Calculated properties

InAlO3 (space group P63/mmc, hexagonal) by SevenNet-l3i5+D3(BJ) (machine-learned potential) → mean atomic volume 11.1 Å^3/atom
ordered Zr0.5Ti0.5Ge (space group Pmma, orthorhombic) by PBEsol → mean atomic volume 17.2 Å^3/atom
antifluorite magnesium germanide (space group Fm-3m, cubic) by PET-MAD-S 1.6 (machine-learned potential) → mean atomic volume 21.5 Å^3/atom
Hg2TeSe (space group P3m1), 2 + 2 superlattice by PET-OMAD-S+D3(BJ) (machine-learned potential) → mean atomic volume 30.5 Å^3/atom
tulameenite (FePt2Cu) by MACE-MPA-0 (machine-learned potential) (remark: not the ground state) → mean atomic volume 14.0 Å^3/atom
Sn2CSi (space group P-4m2, tetragonal) by PET-OMAD-S (machine-learned potential) → mean atomic volume 21.0 Å^3/atom
RbKCl2 (space group P4/mmm), 1 + 1 superlattice by PET-OMAD-S (machine-learned potential) → mean atomic volume 27.7 Å^3/atom
Ruddlesden–Popper Li2SrNb2O7 (space group I4/mmm, tetragonal) by MACE-MPA-0+D3(BJ) (machine-learned potential) → mean atomic volume 12.0 Å^3/atom [experimental value: volume 11.76 Å³/atom (diffraction)]
ordered W0.5Mo0.5PSb (space group Cm, monoclinic) by MACE-MPA-0 (machine-learned potential) → mean atomic volume 18.2 Å^3/atom
ordered In0.5Al0.5N (space group I-42d, tetragonal) by PET-MAD-S 1.6 (machine-learned potential) → mean atomic volume 12.7 Å^3/atom
Ga3AlP2As2 (space group Cm) by PET-OMat-S (machine-learned potential) → mean atomic volume 22.3 Å^3/atom
ScYInGaN4 (space group R-3m, rhombohedral), 2/2 superlattice by PBEsol → mean atomic volume 11.8 Å^3/atom
ordered Al0.5Ga0.5Sb (space group P3m1, trigonal), 1/1 superlattice by WC → mean atomic volume 28.8 Å^3/atom
ordered PbSnTe0.5S0.5Se (space group P4/mmm, tetragonal), 1/1 superlattice by r2SCAN → mean atomic volume 29.1 Å^3/atom
CoNiPtCu3 (space group P3m1, trigonal), 2/2 superlattice by EAM (force field) → mean atomic volume 12.0 Å^3/atom
palladium(II) bromide (space group C2/c, monoclinic) by rev-vdW-DF2 → mean atomic volume 27.3 Å^3/atom [experimental value: volume 27.39 Å³/atom (diffraction)]
Cd2ZnHgSe2Te2 (space group Pm), 1 + 1 superlattice by Stillinger-Weber (force field) → mean atomic volume 29.3 Å^3/atom
WMoS2Te2 (space group P3m1) by MACE-MPA-0+D3(BJ) (machine-learned potential) → mean atomic volume 20.9 Å^3/atom
Ta4GeSi7 (space group Imm2) by PBEsol → mean atomic volume 14.6 Å^3/atom
HfZrCN (space group P3m1, trigonal), 3/3 superlattice by PET-MAD-S 1.6 (machine-learned potential) → mean atomic volume 12.3 Å^3/atom
EuCd2Sb2 (space group P-3m1) by MACE-MPA-0 (machine-learned potential) → mean atomic volume 30.2 Å^3/atom
NbW (space group P4/nmm, tetragonal), 4/4 superlattice by PBE → mean atomic volume 17.0 Å^3/atom
NbMoCSi (space group P3m1, trigonal) by r2SCAN → mean atomic volume 13.2 Å^3/atom
molybdenum mononitride (space group P63/mmc, hexagonal) by PBEsol → mean atomic volume 9.8 Å^3/atom [experimental value: MoN (P63mc): volume 10.01 Å³/atom (diffraction)]
sodium oxide (space group Pn-3m, cubic) by r2SCAN → mean atomic volume 20.7 Å^3/atom [experimental value: Na2O (Fm-3m): volume 14.25 Å³/atom (diffraction)]
ordered Mg0.5Hg0.5O (space group P3m1, trigonal) by SevenNet-l3i5 (machine-learned potential) → mean atomic volume 15.3 Å^3/atom
Nb2PSbS2 (space group Cm, monoclinic) by PBE → mean atomic volume 19.4 Å^3/atom
Ag2Cu2NiPdSn2 (space group Pm, monoclinic), 1/1 superlattice by PET-OMat-S (machine-learned potential) → mean atomic volume 16.1 Å^3/atom
ordered KSn0.5Ge0.5Sb (space group P3m1, trigonal), 2/2 superlattice by r2SCAN → mean atomic volume 34.5 Å^3/atom
Sn4SSe3 (space group Pm) by rev-vdW-DF2 → mean atomic volume 26.8 Å^3/atom
face-centered cubic tin by PET-OMat-S (machine-learned potential) → mean atomic volume 28.0 Å^3/atom [experimental value: Sn (I41/amd): volume 27.05 Å³/atom (diffraction)]
ordered Li2InSb0.5As0.5 (space group P4/mmm, tetragonal), 1/1 superlattice by PBEsol → mean atomic volume 18.6 Å^3/atom